Simulation summary

[HSE06+D3] LaNiO2 (space group P4/mmm): C33 = 281 GPa, C44 = 49.5 GPa, C66 = 96.6 GPa
[LDA] GdPd (space group Cmcm): cell volume per atom = 21.3 Å3/atom; vs measured: volume 22.41 Å³/atom (diffraction)
[r2SCAN+rVV10 with independent particles and HSE06's gap, at 589 nm] paraelectric ISSb, on the r2SCAN+rVV10 structure: n = 3.63, refractive index anisotropy (Δn) = 0.987; vs measured: ISSb (phase not stated): refractive index 2.7 (single crystal, least principal value, typical value)
[r2SCAN] KNb₃O₈ (space group #63): highest Γ-point phonon frequency including LO-TO splitting = 1000 cm^-1